[DFT-LDA] VMnNP (Cc, No. 9), biaxial ε∥ = -0.8%, (001) plane: atomic volume = 10 Å3/atom
[DFT (PBE)] palladium, 6 GPa: theoretical band gap = 0.0 eV [lab value: Pd (Fm-3m) at ambient pressure: band gap 0 eV (a metal, no gap)]
[MACE-MPA-0 (machine-learned potential)] AlGa2ScO6 (R3, No. 146): formation energy per atom = -2.7 eV per atom
[rSCAN] indium nitride (F-43m, No. 216): theoretical band gap = 0.0 eV [lab value: band gap 0.61 eV (zincblende, direct)]
[DFT (PBE)] α-tantalum: B0 = 196 GPa [lab value: bulk modulus 200 GPa (300 K)]
[PET-OMAD-S (machine-learned potential)] wurtzite CdTe (P63mc): atomic volume = 34 Å3/atom [lab value: CdTe (F-43m): volume 34.01 Å³/atom (diffraction)]
[DFT (PBEsol)] layered lithium niobite, biaxial ε∥ = -0.5%, (11-20) plane: static εr = 14
[DFT-LDA] In3GaSe4 (P3m1) (remark: doubtful: the gap is so narrow that the bands may be inverted): conduction-band effective mass = 0.06 mₑ
[DFT (PBEsol)] tetragonal BTO (P4mm, No. 99), biaxial ε∥ = +0.75%, (001) plane: lattice parameter along the a axis = 3.989 Å, cell length c = 4.001 Å, ρ = 6.082 g/cm^3, average nearest-neighbour interatomic distance = 2.098 Å, longest O–X distance (X = first-shell neighbor) = 1.998 Å, strain along the (001) plane normal = -0.880 % [lab value: unstrained BaTiO3 (perovskite, P4mm): density 6 g/cm³ (approximate); unstrained BaTiO3 (tetragonal perovskite, P4mm): a = 3.99, c = 4.03 Å]
[DFT (PBE)] rubidium hexafluoroantimonate (R-3, No. 148) (remark: without LO-TO splitting): maximum zone-center phonon frequency (no LO-TO splitting) = 569 cm^-1
[DFT (PBEsol)] ordered CuGa0.5Al0.5O2 (P-3m1, No. 164): frequency of the lowest Γ-point optical mode (negative values denote imaginary frequencies) = 60.94 cm^-1, average ε∞ = 5.787, n_avg (long-wavelength limit, mean over directions) = 2.406, extraordinary minus ordinary refractive index = -0.319
[PET-MAD-S 1.6 (machine-learned potential)] α-Ta5Si3 (I4/mcm), +1% biaxial strain in the (110) plane: atomic volume = 16 Å3/atom [lab value: unstrained Ta5Si3 (I4/mcm): volume 15.76 Å³/atom (diffraction)]
[DFT (PBEsol)] PtPdGeSi (Pm, No. 6), 2.5 GPa: lattice parameter along the a axis = 5.658 Å, unit cell dimension b = 3.556 Å, cell length c = 6.023 Å, ρ = 11.02 g/cm^3, average nearest-neighbour interatomic distance = 2.452 Å, smallest first-neighbour distance of germanium = 2.475 Å
[DFT (PBEsol)] NbBiPb2O6 (Amm2, No. 38): atomic volume = 17 Å3/atom
[r2SCAN+rVV10] hcp platinum (P6_3/mmc, No. 194): atomic volume = 15 Å3/atom [lab value: Pt (Fm-3m): volume 15.09 Å³/atom (diffraction)]
[DFT (PBE)] ordered PbS0.5Se0.5 (Pmm2, No. 25): lattice parameter along the a axis = 4.321 Å, unit cell dimension b = 6.115 Å, cell length c = 4.360 Å, ρ = 7.574 g/cm^3, average nearest-neighbour interatomic distance = 2.968 Å